First-principles data

DFT (r2SCAN) predicts that cesium zinc trifluoride (#194) has a volume per atom of 17.9 Å³ per atom.

r²SCAN+rVV10 gives CaBa₂I₃Cl₃ (#157) a volume per atom of 33.5 Å³ per atom.

DFT (r2SCAN) gives intermetallic Zr₆OsPb₂ (#189) a volume per atom of 22.6 Å³ per atom.

DFT (PBE) gives TcRuSi₂ (technetium ruthenium silicide) (#225) a volume per atom of 12.8 Å³ per atom.

DFT (r2SCAN) predicts that intermetallic La₂Ni₂Sn (#65) has a volume per atom of 22.9 Å³ per atom.

r²SCAN+rVV10 predicts that Hg₃I (mercury iodide) (#141) (no spin) has a volume per atom of 29.9 Å³ per atom.

r²SCAN+rVV10 predicts that BaMgBiAs (barium magnesium bismuth arsenide) (#44) has a volume per atom of 30.2 Å³ per atom.

rev-vdW-DF2 gives PbGeBr₂Cl₂ (#1) a volume per atom of 29.7 Å³ per atom.

r²SCAN+rVV10 predicts that KTl2NbTe4 (I-42m) has a volume per atom of 36.0 Å³ per atom.

rev-vdW-DF2 gives YInTe₂ (yttrium indium telluride) (#166) a volume per atom of 33.4 Å³ per atom.

DFT (r2SCAN) predicts that BiAuO3 (Pnma) has a volume per atom of 14.9 Å³ per atom.

r²SCAN+rVV10 gives K₂Hg₃Se₄ (potassium mercury selenide) (#72) a volume per atom of 29.0 Å³ per atom.

r²SCAN+rVV10 gives Na8PdBi7Sb2 (Cmmm) a volume per atom of 26.5 Å³ per atom.

HSE06+D3 predicts that indium(III) selenide (#160) has a volume per atom of 26.1 Å³ per atom. When it is measured, the volume is 27.25 Å³/atom (diffraction).

DFT (r2SCAN) gives intermetallic NaAuPb (#216) a volume per atom of 26.1 Å³ per atom.

DFT (r2SCAN) gives intermetallic Ac₂Hg₂InGa₅ (#115) a volume per atom of 23.4 Å³ per atom.

optB86b-vdW predicts that CdSnI₄ (cadmium tin iodide) (#51) has a volume per atom of 39.1 Å³ per atom.

DFT (r2SCAN) gives Ag₃Yb₃Ge₂As (#189) a volume per atom of 20.7 Å³ per atom.

DFT (r2SCAN) gives LaAlMoO₆ (lanthanum aluminum molybdenum oxide) (#149) a volume per atom of 12.7 Å³ per atom.

DFT (r2SCAN) predicts that NbSe₂Cl₂ (#12) has a volume per atom of 25.0 Å³ per atom. Experiment gives NbSe2Cl2 (P-1) a volume of 23.68 Å³/atom (diffraction).

DFT (r2SCAN) predicts that intermetallic MoTcRh₂ (#139) has a volume per atom of 14.2 Å³ per atom.

DFT (r2SCAN) predicts that BiAlB₂O₆ (#148) has a volume per atom of 10.2 Å³ per atom.

r²SCAN+D4 gives CuScCl₄ (copper scandium chloride) (#88) a volume per atom of 20.2 Å³ per atom.

DFT (r2SCAN) predicts that Lu₂O₂F₄ (#2) has a volume per atom of 13.6 Å³ per atom.

r²SCAN+rVV10 predicts that TlSn₂Cl₅ (thallium tin chloride) (#140) has a volume per atom of 27.1 Å³ per atom.

DFT (r2SCAN) predicts that Zr₃InN (zirconium indium nitride) (#221) has a volume per atom of 18.3 Å³ per atom.

DFT (r2SCAN) gives AuRhS₂ (gold rhodium sulfide) (#166) a volume per atom of 19.0 Å³ per atom.

r²SCAN+rVV10 gives TaTlI₂Cl₆ (#2) a volume per atom of 30.1 Å³ per atom.

DFT (r2SCAN) gives monoclinic fergusonite-type holmium niobate a volume per atom of 12.1 Å³ per atom.

r²SCAN+rVV10 predicts that intermetallic Cs₅AuBi₂ (#166) has a volume per atom of 46.0 Å³ per atom.

r²SCAN+U predicts that Zn2FeTaO6 (R3) has a volume per atom of 10.7 Å³ per atom.

DFT (r2SCAN) gives NaGa(SeO3)2 (Pnma) a volume per atom of 13.0 Å³ per atom. In experiments on it, the volume is 12.87 Å³/atom (173 K, diffraction).